Simulation summary

compound; space group; system; lab value; theory; remark; result
TiYSc2O6; R32; at 5 GPa; -; GGA-PBE; -; "lattice constant a 5.510 Å; lattice constant c 13.66 Å; density 4.474 g/cm³; mean distance to the nearest neighbour 2.014 Å; shortest distance from Sc to its first shell of neighbours 2.044 Å; longest distance from Sc to its first shell of neighbours 2.124 Å"
ZrSi2N4; Pm; -1% uniaxial strain along [100]; -; PBE0; -; calculated smallest direct gap 4.188 eV
HfAl2MgO6; R32; -; -; r²SCAN+rVV10; -; volume 9.3 Å³ per atom
Ag3Pd2; P4/mmm; -; -; SCAN; -; density of states within about 0.2 eV of the Fermi level 0.265 states/eV per atom
orthorhombic bismuth sulphide; -; using the Bi2Se3 cell parameters; -; PBE+D3(BJ); -; "mean distance to the nearest neighbour 2.660 Å; mean distance from the S site to its first shell of neighbours 2.711 Å"
ordered GeS0.25Te0.75; Pm; -; -; GW (G0W0 from PBE); -; calculated smallest direct gap 0.447 eV
RhCu; R-3m; -; -; GGA-PBE; -; volume 13.2 Å³ per atom
holmium diboride; P6/mmm; biaxially strained by -2% in the (0001) plane; unstrained HoB2 (P6/mmm): volume 11.85 Å³/atom (diffraction); PBE+U; -; volume 11.6 Å³ per atom
Zr3TiS8; Pmm2; -; -; GGA-PBEsol; -; calculated smallest direct gap 1.065 eV
Ru2NF2Cl; Pmmm; -; -; GGA-PBEsol; -; energy of formation -0.60 eV per atom
WNbS4; Cm; uniaxial strain ∥ [001]: +1.6%; -; vdW-DF-C09; -; calculated band gap 0.00 eV
wurtzite AlP; P63mc; -; -; GGA-PBEsol; -; volume 20.4 Å³ per atom
Sb4Se3Te3; -; sheet, +0.75% uniaxial strain along a shortest lattice vector; -; HSE06@PBE; -; ionization potential 5.43 eV
ZrHfBa2O6; P4/mmm; -; -; LAK; -; calculated band gap 4.01 eV
ordered W0.25Mo0.75S2; P-6m2; +1.5% strain along the [11-20] axis, no transverse cell relaxation; -; PBE+D3(BJ); -; calculated smallest direct gap 1.487 eV
ordered GaSe0.5S0.5; -; two-dimensional structure; -; rSCAN; doubtful; ionization potential 6.44 eV